{"formula": "rutile SnO₂", "sg": "P4₂/mnm, No. 136", "xc": "DFT-r2SCAN", "modulus of elasticity in shear [GPa]": 98.4, "elastic modulus (E) [GPa]": 255, "Poisson ratio (ν)": 0.30, "mass density [g/cm^3]": 6.90, "bulk modulus B [GPa]": 203, "universal elastic anisotropy (AU)": 1.6, "experiment": "shear modulus = 101.8 GPa (single crystal, average of measured elastic constants), Young's modulus = 263 GPa (298 K), Poisson's ratio = 0.29 (single crystal, Voigt-Reuss-Hill average of ultrasonic elastic constants), density = 6950 kg/m³ (tetragonal, 293 K), bulk modulus = 211.73 GPa (rutile, 298 K, isothermal, Hill average from single-crystal constants, ultrasonic pulse)"}
{"formula": "rhombohedral TlAsF₆", "sg": "R-3, No. 148", "xc": "DFT-r2SCAN", "modulus of elasticity in shear [GPa]": 8.1, "elastic modulus (E) [GPa]": 21.3, "Poisson ratio (ν)": 0.32, "mass density [g/cm^3]": 5.39, "bulk modulus B [GPa]": 20.2, "universal elastic anisotropy (AU)": 2.1}
{"formula": "monoclinic CaAgAu", "sg": "C2/m, No. 12", "xc": "DFT-r2SCAN", "modulus of elasticity in shear [GPa]": 14.8, "elastic modulus (E) [GPa]": 41.3, "Poisson ratio (ν)": 0.40, "mass density [g/cm^3]": 8.45, "bulk modulus B [GPa]": 64.0, "universal elastic anisotropy (AU)": 3.8}
{"formula": "orthorhombic NiTeO₃", "sg": "Pnma, No. 62", "xc": "r2SCAN+U", "modulus of elasticity in shear [GPa]": 66.2, "elastic modulus (E) [GPa]": 166, "Poisson ratio (ν)": 0.26, "mass density [g/cm^3]": 6.63, "bulk modulus B [GPa]": 114, "universal elastic anisotropy (AU)": 0.19}
{"formula": "warwickite-type MgGaO(BO₃)", "xc": "DFT-r2SCAN", "modulus of elasticity in shear [GPa]": 81.8, "elastic modulus (E) [GPa]": 210, "Poisson ratio (ν)": 0.29, "mass density [g/cm^3]": 4.27, "bulk modulus B [GPa]": 162, "universal elastic anisotropy (AU)": 0.77}
{"formula": "tetragonal Ti₃Au₄Sn₄", "sg": "I-42m, No. 121", "xc": "DFT-r2SCAN", "modulus of elasticity in shear [GPa]": 36.2, "elastic modulus (E) [GPa]": 97.6, "Poisson ratio (ν)": 0.35, "mass density [g/cm^3]": 9.42, "bulk modulus B [GPa]": 106, "universal elastic anisotropy (AU)": 0.84}
{"formula": "cubic GdB₁₂", "sg": "Fm-3m, No. 225", "xc": "DFT-r2SCAN", "modulus of elasticity in shear [GPa]": 213, "elastic modulus (E) [GPa]": 483, "Poisson ratio (ν)": 0.14, "mass density [g/cm^3]": 4.50, "bulk modulus B [GPa]": 221, "universal elastic anisotropy (AU)": 0.18, "experiment": "density = 4.475 g/cm³ (cubic)"}
{"formula": "trigonal Sc₂Mg₇", "sg": "P-31m, No. 162", "xc": "DFT-r2SCAN", "modulus of elasticity in shear [GPa]": 25.2, "elastic modulus (E) [GPa]": 63.1, "Poisson ratio (ν)": 0.25, "mass density [g/cm^3]": 2.06, "bulk modulus B [GPa]": 42.2, "universal elastic anisotropy (AU)": 3.4}